At the DFT (PBEsol) level, 2H-CuAlO2 in P63/mmc, #194 ((10-10) in-plane biaxial strain of +1%) (remark: doubtful) shows a hole mass (harmonic mean over directions) of 8.017 m_e. Measurements on unstrained CuAlO2 (delafossite 3R, R-3m) find a hole mass of 0.9 m_e (single crystal, in the basal plane, 300 K, ARPES).